RuPtNi2Al2 (1 1 0) surface (P4mm), 3.9 Å thick film
functional: PBEsol+DMFT
calculated E_g: 0.00 eV

MgV5Ru6, (001)-oriented slab, t_film ≈ 13 Å, surface ∥ parent {110}_cubic, outermost Ru → Ni
functional: HSE06
calculated E_g: 0.00 eV

MgNb2C (Cm)
functional: HSE03
calculated E_g: 0.00 eV

MoReS2Se2 (Pm), sheet, 2 layers
functional: r2SCAN+D3(BJ)
calculated E_g: 0.00 eV

Pt3AuZn2 (1 1 0) surface (P4/mmm), 10.1 Å thick film
functional: HSE06
calculated E_g: 0.00 eV

YRu2CP (Cmcm), (100) surface, 7.5 Å film
functional: HSE06
calculated E_g: 0.00 eV

HfZrTaSe6 (R3), 2D sheet, 1 ML
functional: HSE06+D3(BJ)
calculated E_g: 0.00 eV

FeAs4 (1 1 0) surface (C2/m), 10.5 Å thick film
functional: HSE06
calculated E_g: 0.51 eV

ZrAu2Ga, (110)-oriented slab, around 9 angstroms thick, outermost gold swapped out for silver
functional: MS-PBEl
calculated E_g: 0.00 eV

ordered Zr0.5Ti0.5O2 (1 1 0) surface (I41md), 4.7 Å thick film
functional: r2SCAN+rVV10
calculated E_g: 4.25 eV
observed: bulk Zr0.5Ti0.5O2 (alloy, Pbcn): band gap 3.65 eV (diffuse reflectance at room temperature)

ordered Mg0.5Hg0.5S (0 1 0) surface (Cm), 4.1 Å thick film
functional: r2SCAN
calculated E_g: 2.54 eV

TaCrP (P-62m)
functional: PBEsol
calculated E_g: 0.00 eV

Ca2RuZn6 (P-3m1)
functional: HSE06
calculated E_g: 0.00 eV

Ni4AgAl5 (P4/mmm)
functional: HSE03
calculated E_g: 0.00 eV

SrSeO3 (1 0 0) surface (P21/m), 12.6 Å thick film
functional: HSE12
calculated E_g: 5.58 eV

Ca2LaCu4Ga2 (1 1 0) surface (C2/m), 7.8 Å thick film
functional: HSE12
calculated E_g: 0.00 eV

YZrN2 (10-10) surface (R-3m), 9.5 Å thick film
functional: r2SCAN
calculated E_g: 0.00 eV

BaAuO2 (11-20) surface (P63/mmc), 6.3 Å thick film
functional: HSE06
remark: doubtful: a missing or small moment may come from starting with too little spin, or none
calculated E_g: 0.00 eV

TaPt (1 1 0) surface (P4/nmm), 14.2 Å thick film
functional: WC
calculated E_g: 0.00 eV
observed: bulk TaPt (phase not stated): band gap 0 eV (a metal, no gap)

ordered Cs0.5K0.5CdP (11-20) surface (P-3m1), 8.8 Å thick film
functional: HSE06
calculated E_g: 1.65 eV

CsHg2TlSe4 (I222)
functional: r2SCAN
calculated E_g: 1.57 eV

Y4N3 (R-3m), (11-20) surface, 8.6 Å film
functional: HISS
calculated E_g: 0.00 eV

Y4N2STeSe (Cm)
functional: WC
calculated E_g: 0.90 eV

Ca2In2S5 (P-3m1), 2D sheet, 1 ML
functional: rVV10
calculated E_g: 0.75 eV

Sr3PbTe4 (1 1 0) surface (P4/mmm), 6.6 Å thick film
functional: HSE06
calculated E_g: 2.38 eV

ScHfAg (0 1 0) surface (Pnma), 9.5 Å thick film
functional: HSE06
calculated E_g: 0.00 eV

Ta3NbC2N2 (P-6m2)
functional: HSE03
calculated E_g: 0.00 eV

antifluorite Li2S (1 1 0) surface, 4.0 Å thick film
functional: HSE06@PBE
calculated E_g: 4.31 eV

HfZrMoZn (1 1 0) surface (P4mm), 9.5 Å thick film
functional: HSE12+SOC
calculated E_g: 0.00 eV

Hf4FeZn (P4/mmm)
functional: HSE06
calculated E_g: 0.00 eV

MgBeZn2Te4 (11-20) surface (P3m1), 6.4 Å thick film
functional: HSE06
calculated E_g: 2.80 eV

4H-GaSe
functional: r2SCAN+rVV10
calculated E_g: 1.40 eV
observed: GaSe (P63mc): band gap 3.0 eV (film, 2 layers, 77 K, scanning tunnelling spectroscopy)